First-principles data

O5 Pb1 Sb1 V1 (P-1); r2SCAN; maximum local spin moment 0.000 μB
ordered Ta0.5Nb0.5N (P-6), -2.4% (0001) biaxial strain, out-of-plane dimension fixed; PBE (remark: doubtful); energy difference ΔE with respect to the unstrained lattice 31.49 meV per atom
L12 Ni3Fe (Pm-3m); PBE (remark: without LO-TO splitting); highest-frequency Γ mode without LO–TO splitting 270 cm^-1
C1 Ge1 Si14 (P-42m); PBEsol; formation energy from the elements 0.08 eV atom⁻¹
O2 Sn1 (P6_222); PBE; V/N 23.1 Å³/atom [observed: O2 Sn1 (P42/mnm): volume 11.92 Å³/atom (diffraction)]
Bi1 Sb1 (R3m); PBEsol; V/N 32.3 Å³/atom
Al2 Co3 Pt3 (Fmmm), ferromagnetic (001) sheets with alternating magnetization; PBEsol; calculated electronic band gap 0.00 eV
Zr2TiN3 (Immm); PBEsol; formation energy from the elements -2.13 eV atom⁻¹